We ran r²SCAN+D3(BJ)-ATM on C10Br8 (space group P21/c) and found that its atomic volume is 21.6 Å³ per atom. Experiment gives C10Br8 (Pbcn) a volume of 20.44 Å³/atom (100 K, diffraction).